First-principles data

crystal; symmetry; case; theory; remark; ionization potential (IP) [eV]; lab value
Cr1 F6 Li2; P42/mnm, no. 136; (100) surface, 4.6-Å-thick slab; PBE+U; -; 8.03; -
alpha-cristobalite SiO2; P41212; (100) surface, 5.0 Å film; MS2; -; 8.75; SiO2 (amorphous): ionisation energy 9.4 eV
O2 Ti1; P6222, no. 180; (11-20) surface, 6.7-Å-thick slab; DFT (PBE); -; 6.84; O2 Ti1 (phase not stated): ionisation energy 7.3 eV
ordered CdSe0.5S0.5; Pmn21, no. 31; (100) surface, 8.6-Å-thick slab; AM05; -; 5.78; -
Ta2O5; Cmmm; (010) surface, 19.5 Å film; HSE06@PBE; -; 6.82; -
skippenite (Bi2Se2Te); R-3m, no. 166; sheet, number of layers: 2; DFT-LDA; -; 5.52; -
Ga1 S4 Sb3 Te2; -; sheet; BLYP; doubtful; 4.76; -
3R-WS2; R3m; sheet, 2 layers; HSE03; doubtful; 5.52; WS2 (R3m): ionisation energy 5.74 eV (film, 1 layer)
ordered Sc0.5Ga0.5N; R-3m, no. 166; (10-10) surface, 3.6-Å-thick slab; DFT (PBEsol); -; 4.34; -
ZrTiO4; I-4m2; (100) surface, 7.8 Å film; r2SCAN meta-GGA; -; 7.11; -
Ga4N3Cl3; Cm; sheet, 1 layer; DFT-LDA; doubtful; 6.90; -
NbMoReS6; Cm; sheet, 2 layers; PBE+D3(BJ); doubtful; 5.25; -